First-principles data

ordered SnS₁.₇₅Se₀.₂₅ [R3m], under 3 GPa / DFT-LDA / calculated minimum direct band gap: 0.716 eV
vacancy-ordered double perovskite cesium hexachlorogermanate / GW (G0W0 from r2SCAN) / calculated minimum direct band gap: 5.498 eV
CaMgLuWO6 [Cm], on the lattice of CaMgScWO6 / HSE / calculated bandgap energy: 0.00 eV
BeCd2Te3 [P3m1], -2.4% biaxial strain in the (0001) plane / r²SCAN / volume: 29.9 Å³/atom
β-lead dioxide, +1.2% equibiaxial strain in (100) / r²SCAN (remark: without LO-TO splitting) / ω_max(Γ): 633 1/cm; vs lab value: unstrained PbO2 (P42/mnm): highest zone-centre phonon = 653 cm⁻¹ (Raman)
Ti₄B₃C [Cm] / r²SCAN (remark: doubtful: the cell and its end members may not have kept one structure) / E_mix (ref. TiB and TiC, both Cmcm): 79.85 meV per atom
HfSeH2 [R3m] / PET-OMAD-S (machine-learned potential) / GH: 95.15 GPa / VRH-averaged elastic modulus E: 227.5 GPa / elastic stiffness constant C11: 269.9 GPa / elastic stiffness constant C12: 59.81 GPa / elastic stiffness constant C13: 45.80 GPa / elastic stiffness constant C33: 277.6 GPa
Mg₂EuAs₂ [P-3m1], -1.5% equibiaxial strain in (0001) / CHGNet 0.3.0 (machine-learned potential) (remark: without LO-TO splitting) / ω_max(Γ): 231 1/cm
CsNa₂CuO₂ [I4/mmm] / WC / volume: 17.5 Å³/atom
Ga₃AlPAs₃ [Pmm2], +1.5% strain along [010], no Poisson relaxation / r²SCAN / calculated minimum direct band gap: 1.299 eV
V₂CdCl₆ [C2/m] / HISS (remark: not the ground state) / highest spin moment of any atom: 2.671 Bohr magnetons
Si₅C₃ [R3m], -2% [0001] uniaxial strain / r²SCAN / electronic DOS in a window of about ±0.2 eV centered on the Fermi energy: 0.141 states/eV per atom / strain energy Es: 6.131 meV per atom / σ_uniaxial (tensile > 0): -7.638 GPa